First-principles data

Compound & Symmetry & Case & Functional & Remark & Result & measured \\
\hline
Cr$_{3}$N$_{6}$Nb$_{2}$W & Cmmm & - & PET-OMat-S (machine-learned potential) & - & formation energy per atom -0.50 eV per atom & - \\
cubic BaTiO3 & Pm-3m & - & GW (G0W0 from PBEsol) & - & calculated band gap E$_{g}$ 3.21 eV & band gap = 3.41 eV (thermal gap from high-temperature equilibrium conductivity (above 600 C), conductivity minimum vs PO2) \\
CaBi2Pb & P4/mmm & - & BLYP & - & formation energy per atom -0.36 eV per atom & - \\
GeSi5N8 & Pm & -4.5% biaxial strain in the (001) plane & DFT-PBE & - & a-axis length 7.371 Å; unit cell dimension b 2.822 Å; unit-cell parameter c 7.854 Å; density 3.744 g cm⁻³; mean nearest-neighbour (NN) spacing 1.718 Å; shortest Si–neighbor distance in the first coordination shell 1.698 Å & - \\
Nb$_{3}$Se$_{8}$Ta & P2/m & uniaxial ε_[100] = +1.5%, ε$_{⊥}$ = 0 & DFT-r2SCAN & - & N(E) within ~0.4 eV of E$_{F}$ 0.603 states/eV per atom; strain energy per atom 1.277 meV/atom; σ$_{uniaxial}$ (tensile > 0) 1.131 GPa & - \\
AlAs$_{3}$GaIn & Cm & - & MACE-MPA-0 (machine-learned potential) & without LO-TO splitting & maximum zone-center phonon frequency (no LO-TO splitting) 328 1/cm & - \\
Si$_{2}$Sn & Imma & - & DFT-PBEsol & - & atomic volume 24.0 Å^3/atom & - \\
CsCl-type YZn & - & - & DFT-PBEsol & - & atomic volume 21.8 Å^3/atom & volume = 22.56 Å³/atom (diffraction) \\
Ca$_{2}$CdMgPd & Imm2 & same cell size and shape as Ca$_{2}$MgPdZn & DFT-PBEsol & - & mean nearest-neighbour (NN) spacing 2.843 Å; avg. NN distance at the Cd site (3 neighbors) 2.796 Å & - \\
PdSSe & P2$_{1}$/c & +2% uniaxial deformation along [001] & rev-vdW-DF2 & - & atomic volume 19.9 Å^3/atom & - \\
NbO$_{8}$ScSi$_{2}$ & I$\bar{4}$m2 & - & HSEsol & - & calculated minimum direct energy gap 4.662 eV & - \\
O$_{2}$Si & Fddd & +0.5% uniaxial deformation along [100] & DFT-PBEsol & - & atomic volume 13.9 Å^3/atom & unstrained O2Si (P3221): volume = 12.56 Å³/atom (diffraction) \\
Ga2AlP2Sb & I-4m2 & - & GW (G0W0 from PBE) & - & calculated minimum direct energy gap 1.125 eV & - \\
Na2Ge2Se5 & Cmcm & -1.6% uniaxial strain along [010] & MACE-MPA-0 (machine-learned potential) & - & strain energy per atom 0.272 meV/atom; σ$_{uniaxial}$ (tensile > 0) -0.196 GPa & - \\
Cr$_{2}$Tl & I4/mmm & +1.5% uniaxial deformation along [001] & DFT (LDA) & - & N(E) within ~0.2 eV of E$_{F}$ 0.917 states/eV per atom; ⟨v$_{F}$⟩ 3.061 10⁵ m/s & - \\
cubic CsMnF3 & Pm-3m & - & MACE-MPA-0 (machine-learned potential) & not the ground state & G$_{VRH}$ 30.85 GPa; E$_{VRH}$ 77.72 GPa; single-crystal elastic constant C11 84.63 GPa; single-crystal elastic constant C12 38.53 GPa; single-crystal elastic constant C44 37.50 GPa; Voigt-Reuss-Hill Poisson ratio ν$_{VRH}$ 0.260 & - \\
Nb$_{2}$O$_{5}$ & P2$_{1}$/m & -1.2% uniaxial deformation along [100] & PBE+D3(BJ) & - & hole eff. mass (directional harmonic avg.) 4.088 m₀; strain energy per atom 1.003 meV/atom; σ$_{uniaxial}$ (tensile > 0) -1.867 GPa & - \\
TiCl2 & P-3m1 & - & DFT-HSE06 & - & calculated band gap E$_{g}$ 0.00 eV & - \\
Cs2Sn2Cl3Br3 & P4mm & - & SevenNet-l3i5 (machine-learned potential) & - & atomic volume 38.3 Å^3/atom & - \\
MoCl6 & Im-3m & - & DFT (LDA) & - & CBM effective mass 1.54 m₀ & - \\
BeHg$_{3}$O$_{4}$ & I$\bar{4}$2m & - & DFT-PBE & doubtful & N(E) within ~0.2 eV of E$_{F}$ 0.086 states/eV per atom & - \\
GeS$_{4}$SbY & I$\bar{4}$m2 & - & DFT (LDA) & - & atomic volume 22.0 Å^3/atom & - \\
zinc blende GaP & - & +1.5% [110]/[001] shear strain & GW (G0W0 from PBE) & - & calculated band gap E$_{g}$ 2.08 eV & unstrained GaP (F-43m): band gap = 2.26 eV (approximate) \\
AlInSb$_{2}$ & P3m1 & +0.75% uniaxial deformation along [11$\bar{2}$0] & HSE06@PBE & - & calculated band gap E$_{g}$ 0.95 eV & - \\
K4HgAs2 & R-3m & - & DFT-r2SCAN & doubtful & hole eff. mass (directional harmonic avg.) 2.072 m₀ & - \\
CdN$_{2}$RbY & P222 & ε$_{biax}$ = +2.4% in the (100) plane, all other strains zero & DFT-PBEsol & - & strain energy per atom 7.594 meV/atom; half-trace of the in-plane stress tensor (compression negative) 2.079 GPa & - \\
MgO$_{2}$Zn & P3m1 & (0001) in-plane biaxial strain of +0.8% & DFT-PBE & - & atomic volume 12.4 Å^3/atom & - \\
zinc blende BeS & F$\bar{4}$3m & -3% uniaxial deformation along [001] & DFT-r2SCAN & - & calculated band gap E$_{g}$ 3.22 eV & unstrained BeS (F-43m): band gap = 5.5 eV \\
Pb$_{2}$Se$_{3}$Te$_{3}$Zr$_{2}$ & Amm2 & - & DFT-PBEsol & doubtful: the k-mesh, or the interpolation on it, may be too coarse & N(E) within ~0.2 eV of E$_{F}$ 0.243 states/eV per atom & - \\
AlCuIrNi & R3m & - & DFT (LDA) & doubtful: it includes the strain energy of another functional's geometry & formation energy per atom -0.18 eV per atom & - \\
Al$_{3}$GaP$_{2}$Sb$_{2}$ & P$\bar{4}$m2 & - & GW (G0W0 from PBE) & - & calculated band gap E$_{g}$ 1.38 eV & - \\
CaO$_{3}$Ti & R3m & - & HSE03 & - & calculated band gap E$_{g}$ 3.53 eV & CaO3Ti (Pnma): band gap = 3.4 eV (n-type) \\